trigonal BeBa2H6 [P3m1]
functional: r²SCAN
net magnetic moment μ: 0.00 μ_B/atom

rock-salt LaS [Fm-3m], compare: elements
functional: DFT-LDA
band gap calculated within the local density approximation: 0.00 eV
experimental value: band gap 0 eV (a metal, no gap)

orthorhombic Ga13Sc5 [Cmmm]
functional: PBEsol, harmonic
PBEsol frequency of the lowest zone-center optical mode (imaginary given as negative): 48 cm-1
highest Γ-point phonon frequency without LO-TO splitting (PBEsol): 269 cm-1
minimum phonon wavenumber over wave vectors that double the unit cell (DFT-PBEsol, negative when imaginary): 25 cm-1
most negative imaginary-mode wavenumber calculated with the PBEsol functional (0 if none): 0 cm-1
highest phonon frequency calculated with PBEsol: 270 cm-1
mean vibrational frequency calculated with the PBEsol functional: 157 cm-1

layered VLiO2
functional: r²SCAN+U+rVV10
theoretical direct band gap: 1.37 eV

YNbO4 [I41/amd]
functional: r²SCAN
crystallographic density Dx: 4.67 g/cm³
energy relative to competing phases: 121 meV/atom
cohesive energy: 6.99 eV atom⁻¹
experimental value: YNbO4 (β-fergusonite, C2/c): density 5.57 g/cm³ (calculated from cell)

tetragonal CoFeHf2As2 [I-42d]
functional: GGA-PBE
net magnetic moment μ: 0.16 μ_B/atom

orthorhombic BeOs2Re2W2B2 [Pbcn]
functional: r²SCAN
shear modulus μ: 166 GPa
modulus of elasticity: 433 GPa

orthorhombic potassium metaphosphate [Pnma]
functional: DD-r²SCANH
difference between the lowest direct and fundamental band gaps (E_dir − Eg) in DD-r2SCANH: 0.00 eV

monoclinic GeI2Br [C2/m]
functional: r²SCAN+D4
formation energy per atom: -0.42 eV atom⁻¹

NiAl2S4 [P-3m1]
functional: r²SCAN
crystallographic density Dx: 2.87 g/cm³
cohesive energy: 4.41 eV atom⁻¹

Hf2Ir2Au [P4/mbm]
functional: GGA-PBE
net magnetic moment μ: 0.00 μ_B/atom

K2COS2·2H2O [P1]
functional: HSE
theoretical direct band gap: 3.84 eV

tetragonal Nb4La2O13 [I4/mmm]
functional: the learned potential PET-MAD, at its own relaxed structure and not DFT's
MLIP-relaxed volume: 12.98 Å3/atom
formation energy ΔEf with structures relaxed and evaluated by a machine-learned interatomic potential: -3.149 eV atom⁻¹
MLIP energy above competing phases (MLIP-relaxed structures): 81 meV/atom

perovskite NiDyO3 [Pnma]
functional: GGA-PBE
shear modulus μ: 72 GPa
modulus of elasticity: 190 GPa

monoclinic PaOCl3 [C2/m]
functional: r²SCAN+rVV10
interchain binding energy: 152 meV/Å
binding energy per unit chain length with the dispersion term omitted: 29 meV/Å

trigonal MnHg3S2F6 [P-3m1]
functional: r²SCAN+rVV10 fit to orders, mean field
MFA antiferromagnetic transition temperature T_N by energy-mapping analysis: 3 K